Simulation summary

Zn5Se4S (P3m1) was studied in DD-RSH-CAM with spin-orbit coupling, where its theoretical band gap E_g equals 3.02 eV. As measured, ZnS0.2Se0.8 (P63mc) has a band gap of 2.84 eV (nanostructure, UV-vis absorption edge).
Mg3ZnS4 (P-43m) was studied in HSE, where its theoretical band gap E_g equals 4.14 eV.
KP₅ (Pnma) was studied in r²SCAN, where its theoretical band gap E_g equals 1.63 eV.
Within r²SCAN+U, K2NiF4-type CaNdAlO₄ (I4mm) (remark: 4f levels left out) is found to have a theoretical band gap E_g of 3.61 eV.
TiBi₂H (R3m) was studied in r²SCAN, where its theoretical band gap E_g equals 0.00 eV.
Tl₆WO₁₂ (R3̄) was studied in HSE, where its theoretical band gap E_g equals 1.36 eV.
Li₅NbO₅ (C2/m) was studied in HSE, where its theoretical band gap E_g equals 5.46 eV.
Within G0W0 with spin-orbit coupling, ZnBeTe₂ (P4̄m2) is found to have a theoretical band gap E_g of 2.71 eV.
FeSi₂ (Cmce) was studied in HSE, where its theoretical band gap E_g equals 1.60 eV. In the lab, it shows a band gap of 0.88 eV (thermal gap, extrapolated to 0 K, intrinsic resistivity).
CaCd₂ZnSe₄ (I4̄2m) was studied in HSE, where its theoretical band gap E_g equals 2.23 eV.
CdSiP₂ (I4̄2d) was studied in HSE, where its theoretical band gap E_g equals 1.98 eV. As measured, it has a band gap of 2.2 eV.
Li₂InAlTe₄ (I4̄) was studied in HSE06+D3, where its theoretical band gap E_g equals 2.55 eV.
Within HSE, NaTl3Te2 (C2/m) is found to have a theoretical band gap E_g of 0.87 eV.
Within HSE, CuGePS (R3m) is found to have a theoretical band gap E_g of 0.64 eV.
Y3AuO (Cmcm) was studied in HSE, where its theoretical band gap E_g equals 0.00 eV.
Within HSE, Cu₂InGaTe₄ (I4̄) is found to have a theoretical band gap E_g of 1.21 eV. When Cu2InGaTe4 (alloy, I-42d) is measured, the band gap is 1.27 eV (film, optical absorption).